We ran HISS+SOC on the (001) facet of TlBeBr3 in C2/m, no. 12 (21.7 Å film) and found that its calculated electronic band gap is 4.61 eV.
When the (010) facet of CuCo2Ru3 in Amm2, no. 38 (7.9 Å film) is calculated with GGA-PBEsol, the calculated electronic band gap is 0.00 eV.
When a free-standing 2D crystal of RhMnCl6 in C2, no. 5 (2 layers) is calculated with MS-PBEl, the calculated electronic band gap is 0.49 eV.
We ran DFT-LDA on the (100) facet of Co2Ti2Y in I4/mmm, no. 139 (16.4 Å film) and found that its calculated electronic band gap is 0.00 eV.
We ran HSE on the (001) facet of trirutile-type Bi2MgO6 (4.9 Å film) and found that its calculated electronic band gap is 2.33 eV. Measurements on Bi2MgO6 (P42/mnm) find an optical gap of 1.8 eV (at an unstated temperature, on a degenerate n-type polycrystal).
We ran GW (G₀W₀@PBEsol) on Mg3S2Se in Immm, no. 71 and found that its calculated electronic band gap is 3.41 eV.
When the (010) surface of Ru3GaAl2 in Cmmm (12.6 Å film) is calculated with DFT-LDA, the calculated electronic band gap is 0.00 eV.
We ran GGA-PBEsol on the (001) facet of Zn2Ti3N in P4_132, no. 213 (10.1 Å film) and found that its calculated electronic band gap is 0.00 eV.
When the (110) facet of CuPd2Mg in Fm-3m, no. 225 (4.3 Å film) is calculated with r²SCAN, the calculated electronic band gap is 0.00 eV.
We ran HSEsol on a free-standing 2D crystal of WTaS3Se in Cm, no. 8 (1 layer) and found that its calculated electronic band gap is 0.00 eV.
When SrBeAsH in P3m1 is calculated with r2SCAN+D3(BJ), the calculated electronic band gap is 1.85 eV.
We ran HISS on a (110)-oriented slab of NiMoTiHf (about 9 Å thick, with Pt for the outermost Ni) and found that its calculated electronic band gap is 0.00 eV.